Calculated properties

[r2SCAN] CeCdAsO (P4/nmm): energy above hull = 0.0 meV/atom, cohesive energy = 4.64 eV/atom, density = 7.02 g/cm³
[PBEsol] InGd₃O₆ (R-3): highest polar longitudinal frequency = 583 cm-1
[r2SCAN] ordered TiGe₀.₅Si₁.₅ (Pmmn), at 300 K: median speed (heat carriers along the best direction) = 2.5 km/s, median lifetime (heat carriers along the best direction) = 7.5 ps
[r2SCAN+U] NiLa₂Ba₂Te₂O₁₂ (R-3), at 300 K: lattice thermal conductivity (a) = 3.0 W/(m K), lattice thermal conductivity (b) = 3.0 W/(m K), lattice thermal conductivity (c) = 2.5 W/(m K)
[r2SCAN + SOC] Sb2S3 (C2/m) (remark: The undoped crystal's own electrons and holes change the coefficient by 10 μV/K or more up to 10¹⁸ per cm³ at 900 K, and the second set's often at heavier doping and lower temperature too. Those values hang on the gap, and on giving electrons and holes the same relaxation time. r2SCAN usually makes a gap too narrow. HSE06 gives these bands a gap of 1.69 eV): undoped conductivity over relaxation time (900 K) = 0.0038 ×10¹⁸ per Ω m s
[r2SCAN] Ca5VN5 (Pbcm): rms displacement along one axis at 0 K (Ca) = 0.047 Å, rms displacement along one axis at 0 K (V) = 0.036 Å, rms displacement along one axis at 0 K (N) = 0.060 Å
[r2SCAN + SOC] RhSnSbO6 (P42nm), holes (remark: The undoped crystal's own electrons and holes change the coefficient by 10 μV/K or more up to 10¹⁸ per cm³ at 900 K, and the second set's often at heavier doping and lower temperature too. Those values hang on the gap, and on giving electrons and holes the same relaxation time. r2SCAN usually makes a gap too narrow. HSE06 gives these bands a gap of 2.64 eV; The holes are so heavy that they may hop rather than move in bands, which the calculation assumes): Seebeck coefficient at 900 K (doping 1e+18 per cm³) = 320 μV/K, Seebeck coefficient at 900 K (doping 1e+19 per cm³) = 660 μV/K, Seebeck coefficient at 900 K (doping 1e+20 per cm³) = 469 μV/K, Seebeck coefficient at 900 K (doping 1e+21 per cm³) = 269 μV/K
[HSE06 + SOC] CuYBaS₃ (Cmcm), p-type carriers: Seebeck coefficient at 300 K (doping 1e+18 per cm³) = 512 μV/K, Seebeck coefficient at 300 K (doping 1e+19 per cm³) = 320 μV/K, Seebeck coefficient at 300 K (doping 1e+20 per cm³) = 162 μV/K, Seebeck coefficient at 300 K (doping 1e+21 per cm³) = 60 μV/K
[r2SCAN] delta-MoN (P6₃mc) (remark: In frozen waves, with the same functional and other k-points, the mode nearest to the one at 33i cm⁻¹ lies at 21, so that frequency is doubtful): percent change of axes for 1 percent of volume (a) = 0.40, percent change of axes for 1 percent of volume (c) = 0.21
[HSE06] Al₄Bi₂O₉ (Pbam), Al 2p3/2 core electrons: binding energy from the valence band top = 71.10 eV
[r2SCAN] Al₂Cs₂As₂O₇ (Imm2): powder d = 1.06 pm/V, largest d with pump and harmonic polarised alike = 1.62 pm/V, Miller ratio = 0.184 pm/V
[HSE06 + SOC] AlCuTeSe (I2₁2₁2₁), p-type carriers: Seebeck coefficient at 600 K (doping 1e+18 per cm³) = 600 μV/K, Seebeck coefficient at 600 K (doping 1e+19 per cm³) = 405 μV/K, Seebeck coefficient at 600 K (doping 1e+20 per cm³) = 227 μV/K, Seebeck coefficient at 600 K (doping 1e+21 per cm³) = 111 μV/K
[r2SCAN] Pd₂SrP₂ (I4/mmm): volume = 17.6 Å³ per atom [experiment: volume = 17.48 Å³/atom (diffraction)]
[r2SCAN] ZnAg₂GeS₄ (Pmn2₁): rms displacement along one axis at 0 K (Ag) = 0.055 Å, rms displacement along one axis at 0 K (Zn) = 0.050 Å, rms displacement along one axis at 0 K (Ge) = 0.042 Å, rms displacement along one axis at 0 K (S) = 0.053 Å
[PBEsol+U] NaEu(C₂O₄)(SO₃)·3H₂O (P-1): electronic permittivity = 2.76, ionic permittivity = 3.57, refractive index = 1.66, birefringence = 0.070, reflectance below the gap = 0.062, electronic polarisability = 19.6 Å³ per formula unit
[r2SCAN] Al₅Fe₆Mn (Cmmm) (remark: has imaginary modes): most imaginary phonon frequency = -37 cm-1, highest phonon frequency = 393 cm-1